Computed values

TiNb4Si3 (I4/mcm)
functional: PBE
calculated bandgap energy: 0.0 eV

LiCu2P (Cmcm)
functional: r²SCAN
volume: 14 Å^3/atom

potassium hexachlorotungstate(IV) (K2WCl6) (Fm-3m)
functional: PBE
highest magnetic moment on any atom: 1.16 μB
saturation magnetization: 0.09 T
abs(P(EF)): 100 %
magnetic energy difference ΔE = E_other − EFM (lowest-energy other order): 33 meV per magnetic atom

Na2CoH5 (I4mm)
functional: r²SCAN
volume: 11 Å^3/atom

LiScSiO4 (Pmn21)
functional: r²SCAN
optical dielectric constant calculated with r2SCAN: 3.23

Cs2Li4Te2Se (I4/mmm)
functional: G0W0@r2SCAN (with r2SCAN's spin-orbit coupling added)
calculated smallest direct gap from G0W0 with spin-orbit coupling: 3.82 eV
calculated offset of the smallest direct gap above the band gap in G0W0 with SOC: 0.04 eV

YFe4Co (P-6m2)
functional: r²SCAN
formation energy: -0.1 eV per atom

AlRuO4 (I41md), transition: Néel
functional: r2SCAN fit to orders
molecular-field Néel point (fit to ordered spin states): 449 K
Curie–Weiss temperature ΘCW from exchange parameters fitted to magnetic orderings: -796 K
spin-wave bandwidth from exchange constants fitted to magnetic orderings: 68 meV
magnon velocity from energy mapping: 18.7 km/s

vacancy-ordered double perovskite cesium hafnium bromide (Fm-3m)
functional: r2SCAN+rVV10
density ρ: 4.92 g/cm3
energy relative to competing phases: -103 meV per atom
cohesion energy: 3.83 eV per atom

Cu4O5 (C2/c)
functional: r²SCAN
highest magnetic moment on any atom: 0.51 μB
saturation magnetization: 0.00 T
magnetic energy difference ΔE = E_other − EFM (lowest-energy other order): -45 meV per magnetic atom

Mo2FeB2 (Pbam)
functional: r²SCAN
volume: 11 Å^3/atom
observed: Mo2FeB2 (P4/mbm): volume = 10.60 Å³/atom (diffraction)

potassium hexafluorochromate(IV) (K2CrF6) (P-3m1)
functional: r2SCAN+rVV10
remark: the magnetic order is undecided
magnetization M: 0.2 Bohr magnetons per atom

TaOsAs (Pnma)
functional: r²SCAN
density ρ: 16.02 g/cm3
energy relative to competing phases: 256 meV per atom
cohesion energy: 6.48 eV per atom
N(EF): 0.25 per eV per atom

Ac6CoInGe (Immm)
functional: r²SCAN
formation energy: -0.3 eV per atom

Na2Nb3Tc3Te6 (P-6)
functional: HSE06
calculated direct band gap: 0.91 eV
calculated band gap with SOC: 0.73 eV

InC3Te (P-6m2)
functional: r2SCAN+rVV10
formation energy: -0.2 eV per atom